Calculated properties

Calculations on a film, in (010) orientation, of indium iodide (InI) (~12 Å thick, outermost In replaced by Tl) with HSE06@PBE yield a calculated direct band gap of 1.974 eV.
Calculations on a 2D slab of alpha-MoO₃ (N = 2 layers) with PBE0@PBE yield a calculated direct band gap of 4.857 eV. Experiment gives MoO3 (orthorhombic alpha-MoO3, Pnma) a smallest direct gap of 3.2 eV (nanostructure, diffuse reflectance spectroscopy).